| compound | space group | system | theory | remark | result | expt. |
|---|---|---|---|---|---|---|
| Ba3 O9 Sn1 Ti2 | #35 | [010] axis strained uniaxially by -1.2% | LAK | - | calculated E_g (direct) 3.019 eV | - |
| HfVPtSe6 | P3m1 | +2% biaxial strain in the (11-20) plane | DFT-PBE | - | density of states within about 0.2 eV of the Fermi energy 0.311 states/eV per atom; DOS spin polarization near E_F 64.70 %; maximum local spin moment 1.858 μB | - |
| As3 Ca2 In3 | #99 | - | DFT (LDA) | doubtful: it includes the strain energy of another functional's geometry | E_f -0.51 eV/atom | - |
| Hf1 La1 N1 O2 | #51 | - | MACE-MPA-0 (machine-learned potential) | - | V/N 14.1 Å^3/atom | - |
| Na8Ti3SnO12 | C2 | at 2 GPa | HSE03 | - | calculated VBM–CBM gap 4.49 eV | - |
| rhombohedral KIO3 | - | initial symmetry R3m | DFT (r2SCAN) | doubtful | nearest-neighbor distance averaged over all atoms 2.044 Å; c 7.865 Å; closest interatomic contact involving potassium 2.947 Å | - |
| Ca3 Cd1 Pb1 Pt3 | #166 | - | DFT-PBE | - | E_f -0.27 eV/atom | - |
| Al1 Ga1 O3 | #221 | - | DFT-PBE | - | Hill-averaged Poisson ratio 0.332; longitudinal sound speed in the polycrystalline material 7.152 km/s; v_t (polycrystal) 3.591 km/s; Debye temperature from elastic constants 557.7 K | - |
| Ge1 S1 | #160 | biaxially strained by -1.5% in the (0001) plane | GW (G0W0 from PBE) | doubtful: the gap is so narrow that the bands may be crossed or inverted | calculated VBM–CBM gap 0.10 eV | unstrained Ge1 S1 (orthorhombic layered, Pnma): band gap 1.69 eV (80 K, optical absorption) |
| bct Sn | #139 | - | DFT-PBE | - | V/N 28.4 Å^3/atom | volume 29.51 Å³/atom (diffraction) |
| ordered W0.5Mo0.5GeSi | #99 | - | PET-OMat-S (machine-learned potential) | - | Hill shear modulus 139.6 GPa; Hill Young's modulus E_H 333.4 GPa; elastic constant C11 327.0 GPa; elastic constant C12 124.8 GPa; elastic constant C13 85.35 GPa; elastic constant C33 391.1 GPa | - |
| O6 Sc2 Sr1 Ti1 | #44 | - | MACE-MPA-0+D3(BJ) (machine-learned potential) | - | V/N 12.5 Å^3/atom | - |
| Bi2 I2 Nb1 Sb1 | #187 | - | DFT (LDA) | - | E_f -0.05 eV/atom | - |
| Pd1 Pt1 Sn8 | #21 | [100] axis strained uniaxially by +1% | DFT-PBE | - | density of states within about 0.2 eV of the Fermi energy 0.354 states/eV per atom; E(ε) − E(0) 0.596 meV atom⁻¹; uniaxial stress σ (positive in tension) 0.829 GPa | - |
| WMoO6 | - | sheet, -1.5% biaxial strain in its plane | DFT (r2SCAN) | - | calculated VBM–CBM gap 0.28 eV | - |
| C3 Mo1 Na1 | #221 | - | PET-MAD-S 1.6 (machine-learned potential) | - | incompressibility 141 GPa | - |